Crystal, Symmetry, Case, experiment, Functional, Remark, Result
GaN, I-4m2, "Ge substituting for N, under -2.4% of biaxial strain in the (001) plane, 1 in 16", -, DFT (r2SCAN), -, largest atomic spin magnetic moment 0.140 Bohr magnetons
VSe, P63/mmc, "(11-20) surface, 5.5 Å film", -, HSE03, not the ground state, largest atomic spin magnetic moment 2.208 Bohr magnetons
Mn6TeSe5, #155, -, -, DFT-PBE, -, largest atomic spin magnetic moment 3.925 Bohr magnetons
SmScIr4, #216, -, -, DFT-PBEsol, -, largest atomic spin magnetic moment 5.267 Bohr magnetons
CdCl2-type CoCl2, -, "two-dimensional crystal, 3 ML", -, hybrid DFT (HSE06), -, largest atomic spin magnetic moment 2.671 Bohr magnetons
Ca2ZnCoSi4O12, #5, -, -, DFT-PBEsol, -, largest atomic spin magnetic moment 2.500 Bohr magnetons; ΔH_mix relative to CaCoSi2O6 (C2/c) and CaZnSi2O6 (C2/c) 5.825 meV/atom
CeAsS, P4/nmm, -, -, DFT-PBE, -, largest atomic spin magnetic moment 0.587 Bohr magnetons
MnFeTe2 (10-10), #164, 7.2 Å thick, -, DFT (LDA), -, largest atomic spin magnetic moment 3.709 Bohr magnetons
C, #69, "C_i (q = 0) defect, 24-atom simulation cell", -, r²SCAN+rVV10, -, largest atomic spin magnetic moment 0.189 Bohr magnetons
Ni2HfTiO6, #146, -, -, PBEsol+U, -, largest atomic spin magnetic moment 1.793 Bohr magnetons
CoPAs2Cl2, #5, -, -, DFT (LDA), -, largest atomic spin magnetic moment 1.512 Bohr magnetons
Rb2MoAgCl6, #225, "Va_Rb (q = 0) defect, 30-atom simulation cell", -, DFT-PBEsol, -, largest atomic spin magnetic moment 2.227 Bohr magnetons
pyrophanite (MnTiO3), R-3, -, "ordered moment 4.55 μB (powder, for Mn, 4.2 K, neutron diffraction)", DFT-PBEsol, -, largest atomic spin magnetic moment 3.829 Bohr magnetons
ilmenite-type MnSnO3, #148, -, -, DFT (r2SCAN), -, largest atomic spin magnetic moment 4.530 Bohr magnetons
Cs3P2Cl9, #164, "Va_P (q = 0) defect, 28-atom simulation cell", -, vdW-DF-C09, -, largest atomic spin magnetic moment 0.306 Bohr magnetons
CuSiO3, #51, -, -, DFT (LDA), not the ground state, largest atomic spin magnetic moment 0.615 Bohr magnetons
Gd2O3, -, "(0001)-oriented film, ca. 12 Å thick, outermost oxygen exchanged for selenium", -, WC, -, largest atomic spin magnetic moment 6.881 Bohr magnetons
HfVO4, #4, -, -, DFT (r2SCAN), -, largest atomic spin magnetic moment 0.830 Bohr magnetons
CrAlO2Cl2, Pmm2, -, -, r²SCAN+rVV10, -, largest atomic spin magnetic moment 2.898 Bohr magnetons
MnCl3, #153, "two-dimensional crystal, layer number N = 1", -, DFT-PBE, not the ground state, largest atomic spin magnetic moment 3.606 Bohr magnetons
TiRu2NbO8, #65, "Va_O (q = 0) defect (next to 1 Nb, 1 Ru and 1 Ti), 24-atom simulation cell", -, DFT (r2SCAN), doubtful, largest atomic spin magnetic moment 1.468 Bohr magnetons
NiFeSb, #160, -, -, r²SCAN+rVV10, -, largest atomic spin magnetic moment 3.296 Bohr magnetons
MnHgSe2, #8, -, -, DFT (r2SCAN), -, largest atomic spin magnetic moment 4.284 Bohr magnetons
ZnV2O6, #5, "Va_O (q = 0) defect (site 2 of 3), 36-atom simulation cell", -, DFT-PBE, doubtful, largest atomic spin magnetic moment 0.606 Bohr magnetons